Crystal  Symmetry  Case  Theory  Remark  Result  experiment
cubic TaZnNdCaO<sub>6</sub>  #216  -  DFT-PBE  -  net magnetic moment 0.30 μB per atom  -
orthorhombic PtSi  #62  under biaxial strain of +1% in the (100) plane  DFT-PBEsol  -  lattice constant a 5.520 Å; lattice constant b 3.646 Å; lattice constant c 5.982 Å; density 12.31 g/cm³; mean distance to the nearest neighbour 2.419 Å; shortest distance from Pt to its first shell of neighbours 2.419 Å  PtSi (Pnma): a = 5.595, b = 3.603, c = 5.932 Å (diffraction, on the paper's own axes); unstrained PtSi (orthorhombic, Pnma): density 12.47 g/cm³
tetragonal NbRb<sub>3</sub>O<sub>8</sub>  #121  biaxially strained by -1.5% in the (100) plane, cell otherwise fixed  MACE-MPA-0 (machine-learned potential)  -  energy relative to the unstrained cell 2.295 meV/atom; mean in-plane stress, positive in tension -1.429 GPa  -
trigonal ReSnTeO<sub>8</sub>  #156  -  DFT-PBE  -  density of states within about 0.4 eV of the Fermi level 0.156 states/eV per atom  -
monoclinic GaInO<sub>3</sub>  #8  uniaxially strained by -1% along [010]  DFT-PBE  -  mean electron effective mass 0.18 electron masses  -
BiAgCs<sub>2</sub>Cl<sub>6</sub> double perovskite  -  -  DFT-PBE  -  density 4.026 g/cm³; mean distance to the nearest neighbour 2.961 Å; lattice constant a 10.95 Å; mean distance from the Bi site to its 6 nearest neighbours 2.732 Å  a = 10.793 Å (cubic double perovskite, single crystal, 298 K, single-crystal X-ray diffraction)
Ta2NbN3  Cm  -2.4% biaxial strain in the (001) plane  DFT-PBE  doubtful  density of states within about 0.2 eV of the Fermi level 0.051 states/eV per atom  -
cubic Mo  #225  -  DFT-PBE  -  density of states within about 0.2 eV of the Fermi level 1.332 states/eV per atom; mean Fermi velocity 5.202 10⁵ m/s; energy relative to the bcc structure 414.8 meV/atom  -
trigonal Al<sub>2</sub>CdCGe  #156  using the ZnAl<sub>2</sub>CGe cell parameters  DFT-PBEsol  -  theoretical band gap 0.00 eV  -
orthorhombic Ga<sub>3</sub>Au<sub>3</sub>Hf<sub>2</sub>  #38  -  DFT-PBEsol  -  volume 17.2 Å³ per atom  -
hexagonal BiCu<sub>2</sub>Sb  #187  under biaxial strain of -1% in the (0001) plane  DFT-PBE  -  lattice constant a 4.267 Å; lattice constant c 5.223 Å; density 9.232 g/cm³; mean distance to the nearest neighbour 2.655 Å; shortest distance from Sb to its first shell of neighbours 2.767 Å; longest distance from Sb to its first shell of neighbours 2.767 Å  -
orthorhombic VGaO<sub>4</sub>  #65  -  CHGNet 0.3.0 (machine-learned potential)  -  bulk modulus 155 GPa  -
alpha-cristobalite SiO2  P41212  -  DFT-PBE  -  elastic Debye temperature 559.1 K  Debye temperature 475 K (cristobalite, low-temperature limit)
trigonal HfLi<sub>2</sub>N<sub>2</sub>  #164  -  GW (G0W0 from PBE)  -  theoretical band gap 2.76 eV  -
rhombohedral Sn<sub>2</sub>Cu<sub>3</sub>Ni<sub>3</sub>  #166  at a pressure of 10 GPa  DFT-PBE  -  change in volume -6.078 %  -
Cs2TlFeF6  Fm-3m  +1.12% shear strain between [110] and [001]  DFT (LDA)  -  mean distance to the nearest neighbour 2.236 Å; shortest distance from Fe to its first shell of neighbours 1.923 Å; longest distance from Fe to its first shell of neighbours 1.923 Å  -